First-principles data

According to MACE-MPA-0 (machine-learned potential), monoclinic Ni₅Ge₂Si₃ (C2/m, #12) has a Voigt–Reuss–Hill shear modulus of 37.41 GPa and an E_Hill of 102.7 GPa. At the MACE-MPA-0 (machine-learned potential) level, tetragonal ScSi₂NbO₈ (I4̄m2, #119) shows a Voigt–Reuss–Hill shear modulus of 86.52 GPa, an E_Hill of 226.7 GPa, a second-order elastic constant C11 of 339.4 GPa, a second-order elastic constant C12 of 72.42 GPa, a second-order elastic constant C13 of 140.8 GPa and a second-order elastic constant C33 of 445.3 GPa. According to PET-OMAD-S (machine-learned potential), orthorhombic Al₈LaBa (Cmmm, #65) has a Voigt–Reuss–Hill shear modulus of 16.73 GPa, an E_Hill of 45.73 GPa, a Poisson's ratio (Voigt–Reuss–Hill average) of 0.367, a polycrystalline P-wave velocity of 4.596 km s⁻¹, a polycrystalline transverse sound velocity of 2.109 km s⁻¹ and a Debye temperature from elastic constants of 253.6 K. At the PET-OMAD-S (machine-learned potential) level, monoclinic In₇Cu₂Ag₂Au (P2, #3) shows a Voigt–Reuss–Hill shear modulus of 9.44 GPa, an E_Hill of 27.12 GPa, a Poisson's ratio (Voigt–Reuss–Hill average) of 0.437, a polycrystalline P-wave velocity of 3.004 km s⁻¹, a polycrystalline transverse sound velocity of 1.007 km s⁻¹ and a Debye temperature from elastic constants of 125.7 K. At the SevenNet-l3i5 (machine-learned potential) level, tetragonal YFeAsS (P4/nmm, #129) (remark: doubtful: it relaxed to a cell whose proportions differ from the given one's by over 8%) shows a Voigt–Reuss–Hill shear modulus of 28.94 GPa, an E_Hill of 77.24 GPa, a second-order elastic constant C11 of 115.8 GPa, a second-order elastic constant C12 of 45.77 GPa, a second-order elastic constant C13 of 60.09 GPa and a second-order elastic constant C33 of 147.5 GPa. At the PET-OMat-S (machine-learned potential) level, θ-TaN (P6̄m2, #187) shows a Voigt–Reuss–Hill shear modulus of 217.6 GPa, an E_Hill of 538.2 GPa, a second-order elastic constant C11 of 644.1 GPa, a second-order elastic constant C12 of 197.6 GPa, a second-order elastic constant C13 of 154.1 GPa and a second-order elastic constant C33 of 771.0 GPa. Experiment gives TaN (hcp) a Young's modulus of 575.6 GPa. According to EDIP (force field), diamond cubic Si (Fd-3m) has a Voigt–Reuss–Hill shear modulus of 64.36 GPa, an E_Hill of 159.1 GPa, a second-order elastic constant C11 of 172.0 GPa, a second-order elastic constant C12 of 64.76 GPa, a second-order elastic constant C44 of 72.73 GPa and a Poisson's ratio (Voigt–Reuss–Hill average) of 0.236. In the lab, it shows a shear modulus of 66.5 GPa, a Young's modulus of 165 GPa (bulk), a C11 of 165.6 GPa (300 K), a C12 of 63.9 GPa (diamond cubic, single crystal, 300 K, picosecond acoustics phonon imaging), a C44 of 79.6 GPa (single crystal, 298 K, adiabatic) and a Poisson's ratio of 0.22 (diamond, single crystal). According to PET-OMat-S (machine-learned potential), HfTiNb2Si4 (Pm) has a Voigt–Reuss–Hill shear modulus of 105.0 GPa, an E_Hill of 260.4 GPa, a Poisson's ratio (Voigt–Reuss–Hill average) of 0.240, a polycrystalline P-wave velocity of 6.664 km s⁻¹, a polycrystalline transverse sound velocity of 3.896 km s⁻¹ and a Debye temperature from elastic constants of 513.2 K. According to GGA-PBE, In2AlAs3 (I-4m2) has a Voigt–Reuss–Hill shear modulus of 29.24 GPa, an E_Hill of 74.25 GPa, a second-order elastic constant C11 of 99.54 GPa, a second-order elastic constant C12 of 22.10 GPa, a second-order elastic constant C13 of 40.24 GPa and a second-order elastic constant C33 of 78.96 GPa. At the MACE-MPA-0 (machine-learned potential) level, orthorhombic Cu₇Ag₂NiPd₂ (Pmm2, #25) shows a Voigt–Reuss–Hill shear modulus of 45.09 GPa, an E_Hill of 121.3 GPa, a Poisson's ratio (Voigt–Reuss–Hill average) of 0.345, a polycrystalline P-wave velocity of 4.466 km s⁻¹, a polycrystalline transverse sound velocity of 2.174 km s⁻¹ and a Debye temperature from elastic constants of 305.3 K. According to GGA-PBEsol, rock-salt CuCl (remark: doubtful) has a Voigt–Reuss–Hill shear modulus of 10.44 GPa, an E_Hill of 30.01 GPa, a second-order elastic constant C11 of 96.58 GPa, a second-order elastic constant C12 of 72.20 GPa, a second-order elastic constant C44 of 9.41 GPa and a Poisson's ratio (Voigt–Reuss–Hill average) of 0.438. When CuCl (F-43m) is measured, the Young's modulus is 24.8 GPa. When CuCl (zincblende, F-43m) is measured, the shear modulus is 8.78 GPa (Hill average from single-crystal stiffnesses, ultrasonic pulse) and the Poisson's ratio is 0.396 (Hill average from single-crystal stiffnesses, ultrasonic pulse). At the PET-OMat-S (machine-learned potential) level, monoclinic Mo₂NbZrN₄ (P2/m, #10) shows a Voigt–Reuss–Hill shear modulus of 175.1 GPa and an E_Hill of 437.4 GPa. At the MACE-MPA-0 (machine-learned potential) level, trigonal GaScCu₂O₄ (P3̄m1, #164) shows a Voigt–Reuss–Hill shear modulus of 45.52 GPa, an E_Hill of 122.3 GPa, a second-order elastic constant C11 of 184.9 GPa, a second-order elastic constant C12 of 76.52 GPa, a second-order elastic constant C13 of 89.39 GPa and a second-order elastic constant C33 of 347.1 GPa. According to SevenNet-l3i5 (machine-learned potential), rhombohedral Zn₂Mg₃O₅ (R3̄m, #166) has a Voigt–Reuss–Hill shear modulus of 72.66 GPa, an E_Hill of 188.5 GPa, a second-order elastic constant C11 of 275.8 GPa, a second-order elastic constant C12 of 104.5 GPa, a second-order elastic constant C13 of 88.66 GPa and a second-order elastic constant C33 of 279.8 GPa. At the PET-OMAD-S+D3(BJ) (machine-learned potential) level, hexagonal GaInS₂ (P6̄m2, #187) (on the lattice of InGaSe2) shows a Voigt–Reuss–Hill shear modulus of 13.15 GPa, an E_Hill of 30.04 GPa, a second-order elastic constant C11 of 64.43 GPa, a second-order elastic constant C12 of 14.96 GPa, a second-order elastic constant C13 of 1.18 GPa and a second-order elastic constant C33 of 10.41 GPa. According to PET-OMat-S (machine-learned potential), cubic AuPt₃ (Pm3̄m, #221) has a Voigt–Reuss–Hill shear modulus of 38.49 GPa, an E_Hill of 108.6 GPa, a second-order elastic constant C11 of 231.9 GPa, a second-order elastic constant C12 of 190.7 GPa, a second-order elastic constant C44 of 58.38 GPa and a Poisson's ratio (Voigt–Reuss–Hill average) of 0.411.